First-principles data

Within HSE06, rhombohedral Pb4SSe2Te [R3m, rhombohedral] (under 2 GPa pressure) is found to have a calculated E_gap of 0.74 eV. Within HISS+SOC, triclinic AgHgLiSe3SiTe [P1, triclinic] is found to have a calculated E_gap of 1.71 eV. Within PBE0, Li2Ca2SbBi [P-6m2] is found to have a calculated E_gap of 1.49 eV. Measurements on unstrained SiC (8H, P63mc) find a band gap of 2.86 eV (indirect, exciton gap). Within HSE06, 8H-SiC [P63mc] (+1% biaxial strain in the (0001) plane) is found to have a calculated E_gap of 2.64 eV. rhombohedral Al3AsGaSb3 [R3m, rhombohedral] (-3% strain applied along the [1-100] axis) was studied in HSE06, where its calculated E_gap equals 0.77 eV. Within LDA, rhombohedral HNSr2 [R3m, rhombohedral] (in the Ba2NH lattice) is found to have a calculated E_gap of 1.80 eV. Within HSE06, tetragonal H4MgRb2 [I4/mmm, tetragonal] (in the Cs2MgH4 lattice) is found to have a calculated E_gap of 4.00 eV. Mg2PtAg [Pmmm] was studied in optB88-vdW, where its calculated E_gap equals 0.00 eV. tetragonal As2Sc3Zr [P-4m2, tetragonal] (in the Sc3ZrSb2 lattice) was studied in HSE06, where its calculated E_gap equals 0.00 eV. Within DD-RSH-CAM, HgZn3S4 [P3m1] is found to have a calculated E_gap of 2.40 eV. Experiment gives unstrained PdSbSc (F-43m) a band gap of 0.23 eV. half-Heusler PdSbSc (+1.5% (001) biaxial strain) was studied in vdW-DF-C09, where its calculated E_gap equals 0.15 eV. TiSnTe4 [P3m1] (-1.5% biaxial strain in the (0001) plane) was studied in LDA, where its calculated E_gap equals 0.00 eV. hexagonal Pt3W [P63/mmc, hexagonal] was studied in HSE06, where its calculated E_gap equals 0.00 eV. orthorhombic Si7Sn [Pmm2, orthorhombic] was studied in HSE06, where its calculated E_gap equals 0.85 eV. Within BEEF-vdW, monoclinic BaCa3CdTe5 [Cm, monoclinic] is found to have a calculated E_gap of 1.35 eV. monoclinic GeSi5 [P2/m, monoclinic] was studied in HSE06, where its calculated E_gap equals 1.12 eV. Within HSE12, monoclinic Ba3Cl2IP3Sr3 [Cm, monoclinic] (-3.6% (001) biaxial strain) is found to have a calculated E_gap of 2.18 eV. Within PBEsol+SOC, SrLaPd6Au4 [Immm] is found to have a calculated E_gap of 0.00 eV. Within r2SCAN, monoclinic Mg5S2Te4Zn [Cm, monoclinic] is found to have a calculated E_gap of 2.19 eV. monoclinic MnS4Sn [P2/m, monoclinic] (shear strain of +4.5% between the [010] and [001] directions) was studied in r2SCAN, where its calculated E_gap equals 0.00 eV. Within SCAN, BaNiCu2 [R-3m] is found to have a calculated E_gap of 0.00 eV. CaYLiS3 [C2/m] was studied in WC, where its calculated E_gap equals 1.41 eV. tetragonal BaLaO6Zr2 [P4/mmm, tetragonal] was studied in optPBE-vdW, where its calculated E_gap equals 0.00 eV. rhombohedral CaGe2Ir [R-3m, rhombohedral] (in the SrIrGe2 lattice) was studied in PBEsol+SOC, where its calculated E_gap equals 0.00 eV.